TaGeSi (I4mm), biaxially strained by +0.75% in the (001) plane | PBE | lattice constant a 3.369 Å | lattice constant c 8.351 Å | density 9.871 g/cm³ | mean distance to the nearest neighbour 2.741 Å | shortest distance from Ta to its first shell of neighbours 2.734 Å | longest distance from Ta to its first shell of neighbours 2.834 Å
CdMn₂SiO₆ (P3̄m1) | PBEsol (remark: not the ground state) | lattice constant a 3.443 Å | lattice constant c 10.57 Å | density 5.297 g/cm³ | mean distance to the nearest neighbour 1.884 Å
HfTaC₂ (R3̄m) | PBEsol | lattice constant a 3.196 Å | lattice constant c 31.32 Å | density 13.79 g/cm³ | mean distance to the nearest neighbour 2.250 Å [lab value: Ta0.5Hf0.5C (alloy, rock salt, Fm-3m): density 13.6 g/cm³ (X-ray diffraction)]
Ba₂ZrPbO₆ (I4/m) | r²SCAN | lattice constant a 5.984 Å | lattice constant c 8.522 Å | density 7.282 g/cm³ | mean distance to the nearest neighbour 2.247 Å
TaVS₅ (Pm), at p = 7.5 GPa | LDA | lattice constant a 4.496 Å | lattice constant b 3.484 Å | lattice constant c 7.326 Å | density 5.679 g/cm³ | mean distance to the nearest neighbour 2.260 Å | shortest distance from S to its first shell of neighbours 2.217 Å
Cu2CN2 (I4/mmm) | PBEsol | lattice constant a 3.569 Å | lattice constant c 9.339 Å | density 4.666 g/cm³ | mean distance to the nearest neighbour 1.582 Å | shortest distance from N to its first shell of neighbours 1.242 Å | longest distance from N to its first shell of neighbours 1.242 Å
InSc2GaN4 (I-4m2) | PBE | lattice constant a 4.569 Å | lattice constant c 8.842 Å | density 5.946 g/cm³ | mean distance to the nearest neighbour 2.182 Å
CdZn₂O₃ (Cm), uniaxially strained by +0.75% along [100] | PBE | lattice constant a 12.58 Å | lattice constant b 3.371 Å | lattice constant c 8.027 Å | density 5.857 g/cm³ | mean distance to the nearest neighbour 2.032 Å | shortest distance from O to its first shell of neighbours 1.965 Å
Hf3NbO8 (Amm2), -3% uniaxial strain along [010] | PBEsol | lattice constant a 3.612 Å | lattice constant b 6.878 Å | lattice constant c 10.22 Å | density 9.891 g/cm³ | mean distance to the nearest neighbour 2.039 Å | shortest distance from Hf to its first shell of neighbours 2.025 Å
GeSiCSn (P3m1), at p = 4 GPa | PBEsol | lattice constant a 3.621 Å | lattice constant c 18.51 Å | density 5.486 g/cm³ | mean distance to the nearest neighbour 2.106 Å | shortest distance from Si to its first shell of neighbours 1.856 Å | longest distance from Si to its first shell of neighbours 1.883 Å
Fe₅Co₂Pt₂Ni (P4/mmm), uniaxially strained by +2% along [110] | PBEsol | lattice constant a 2.684 Å | lattice constant c 16.67 Å | density 11.70 g/cm³ | mean distance to the nearest neighbour 2.467 Å | shortest distance from Ni to its first shell of neighbours 2.471 Å | longest distance from Ni to its first shell of neighbours 2.684 Å
PtPdSe₄ (P2₁/c), uniaxially strained by -1.6% along [001] | PBEsol | lattice constant a 7.864 Å | lattice constant b 5.740 Å | lattice constant c 5.770 Å | density 7.873 g/cm³ | mean distance to the nearest neighbour 2.409 Å | shortest distance from Se to its first shell of neighbours 2.392 Å
Ta₄Co₇P₆ (Im3̄m) | PBE | lattice constant a 7.487 Å
NaLi₂F₃ (I4/mmm), uniaxially strained by -1% along [001] | PBE | lattice constant a 3.104 Å | lattice constant c 12.63 Å | density 2.562 g/cm³ | mean distance to the nearest neighbour 2.003 Å | shortest distance from Na to its first shell of neighbours 2.195 Å | longest distance from Na to its first shell of neighbours 2.221 Å
ordered Si₀.₅Ge₀.₅O₂ (P2₁/c), biaxially strained by +2.25% in the (001) plane | r²SCAN | lattice constant a 5.219 Å | lattice constant b 4.405 Å | lattice constant c 5.089 Å | density 5.162 g/cm³ | mean distance to the nearest neighbour 1.785 Å | shortest distance from O to its first shell of neighbours 1.772 Å
HfNb₃Si₃Ge (Pm) | PBE | lattice constant a 5.126 Å | lattice constant b 3.776 Å | lattice constant c 6.718 Å | density 7.843 g/cm³ | mean distance to the nearest neighbour 2.548 Å | β of the conventional cell 90.46 °
TaPtS₄ (P2/m), at p = 1.5 GPa | r2SCAN+D3(BJ) | lattice constant a 5.505 Å | lattice constant b 3.493 Å | lattice constant c 5.972 Å | density 7.292 g/cm³ | mean distance to the nearest neighbour 2.416 Å | shortest distance from Pt to its first shell of neighbours 2.412 Å
GeBi₂S₂Te₂ (I4̄m2), at p = 6 GPa | r²SCAN | lattice constant a 5.721 Å | lattice constant c 11.59 Å | density 7.087 g/cm³ | mean distance to the nearest neighbour 2.808 Å | shortest distance from S to its first shell of neighbours 2.816 Å | longest distance from S to its first shell of neighbours 2.862 Å
ordered SbAsSe₁.₅Te₁.₅ (Pm) | PBE+D3(BJ) | lattice constant a 11.47 Å | lattice constant b 3.984 Å | lattice constant c 12.08 Å | density 6.096 g/cm³ | mean distance to the nearest neighbour 2.677 Å | β of the conventional cell 90.81 °
rock-salt YN | PBE | lattice constant a 4.906 Å | density 5.790 g/cm³ | mean distance to the nearest neighbour 2.453 Å | shortest distance from Y to another atom 2.453 Å [lab value: a = 4.894 Å (powder), density 5.9 g/cm³ (cubic, theoretical (fully dense) density)]
ordered Na₀.₅Li₀.₅CuSe (Immm), biaxially strained by -1% in the (001) plane | PBEsol | lattice constant a 5.426 Å | lattice constant b 10.02 Å | lattice constant c 10.92 Å | density 3.527 g/cm³ | mean distance to the nearest neighbour 2.392 Å | shortest distance from Cu to its first shell of neighbours 2.244 Å
Ge5SiN8 (Pm), +1% biaxial strain in the (100) plane | PBEsol | lattice constant a 7.943 Å | lattice constant b 3.085 Å | lattice constant c 8.068 Å | density 4.899 g/cm³ | mean distance to the nearest neighbour 1.814 Å | shortest distance from N to its first shell of neighbours 1.742 Å
Gd₄ZrIn₆Al₉ (R3̄m) | PBE+U | lattice constant a 6.325 Å | lattice constant c 37.44 Å
ordered In₂S₂.₅Se₀.₅ (C2), uniaxially strained by -0.5% along [100] | LDA | lattice constant a 11.35 Å | lattice constant b 6.577 Å | lattice constant c 7.041 Å | density 5.293 g/cm³ | mean distance to the nearest neighbour 2.541 Å | shortest distance from In to its first shell of neighbours 2.520 Å